Simulation summary

formula; symmetry; system; functional; result; experiment
LiBa2CuP2; P-6m2; -; DFT-r2SCAN; "theoretical density 4.632 g/cm³; mean nearest-neighbor separation 2.788 angstrom; a-axis length 4.337 angstrom; lattice parameter c 8.959 angstrom; P-site bond length averaged over the 3 nearest neighbours 2.504 angstrom"; -
Bi2Pd; I4/mmm; -; DFT-HSE06; lowest Γ-point phonon frequency excluding acoustic modes (imaginary reported as negative) 37.01 cm^-1; -
ZrTiGe2O8; Immm; at 5 gigapascals; rigid-ion Morse (force field); lowest Γ-point phonon frequency excluding acoustic modes (imaginary reported as negative) 172.5 cm^-1; -
ZnSe; -; under uniaxial strain of +1.5% in the [110] direction; CHGNet 0.3.0 (machine-learned potential); volume per atom 23.8 Å3/atom; unstrained ZnSe (F-43m): volume 22.55 Å³/atom (diffraction)